WNi3In2 in P4/mmm, No. 123
functional: HSE06
average volume per atom: 14.3 Å³/atom

Hf2GaC in P63/mmc
functional: r2SCAN-L
average volume per atom: 16.2 Å³/atom

YNi2 in Fd-3m, No. 227
functional: HSE06
average volume per atom: 15.1 Å³/atom
experiment: volume 15.04 Å³/atom (diffraction)

1T-MnSe2
functional: r2SCAN+rVV10
average volume per atom: 20.9 Å³/atom
experiment: MnSe2 (Pa-3): volume 22.02 Å³/atom (diffraction)